According to B1WC, C2H2N2O (Pnma) (at 2 GPa) has a theoretical lowest direct band-gap energy E_dir of 5.221 eV.
According to r²SCAN, titanium ruthenium bromide (TiRuBr6) (P-31m) has a theoretical lowest direct band-gap energy E_dir of 0.902 eV.
At the GLLB-SC level, rutile stannic oxide shows a theoretical lowest direct band-gap energy E_dir of 3.223 eV. Experimentally, it has a band gap of 3.5 eV (rutile).
At the r2SCANh level, HgHO (C2/m) shows a theoretical lowest direct band-gap energy E_dir of 0.681 eV.
According to HSE06@PBE, ZrGe3O8 (C2/m) has a theoretical lowest direct band-gap energy E_dir of 3.784 eV.
At the evGW@r2SCAN level, C6H4F8N2O6 (P-1) (-0.8% biaxial strain in the (100) plane) shows a theoretical lowest direct band-gap energy E_dir of 10.41 eV.
At the HSE level, K2AgAuCl5F (Fmm2) shows a theoretical lowest direct band-gap energy E_dir of 1.794 eV.
According to B3LYP, C14H16Ag2N6O8 (P-1) has a theoretical lowest direct band-gap energy E_dir of 4.565 eV.
According to HSE, beryllium mercury zinc telluride (Be2HgZn2Te5) (I-4m2) has a theoretical lowest direct band-gap energy E_dir of 2.048 eV.
According to PBEsol+D3, Li2CdSiTe4 (I-42m) (-2.25% uniaxial strain along [001], other dimensions held) has a theoretical lowest direct band-gap energy E_dir of 1.361 eV.
At the DD-RSH-CAM level, C18H10Cl2O2S2 (P-1) shows a theoretical lowest direct band-gap energy E_dir of 3.085 eV. Experiment gives C18H10Cl2O2S2 (P-1) an optical gap of 2.08 eV (295 K, optical spectroscopy).
According to HSE, zinc cyanamide (R-3m) has a theoretical lowest direct band-gap energy E_dir of 4.749 eV.
At the GLLB-SC level, lead orthosilicate (Pnma) (at 7.5 GPa) shows a theoretical lowest direct band-gap energy E_dir of 5.188 eV.
According to GW (G0W0@r2SCAN), lead magnesium selenide (PbMgSe2) (Amm2) (on the lattice of PbCdSe2) has a theoretical lowest direct band-gap energy E_dir of 1.717 eV.
At the HSE06+D3 level, PbIBr2 (C2/m) shows a theoretical lowest direct band-gap energy E_dir of 1.671 eV.
According to PBEsol+U, nickel cadmium fluoride (NiCdF6) (R-3) (-1% uniaxial strain along [0001]) has a theoretical lowest direct band-gap energy E_dir of 1.944 eV.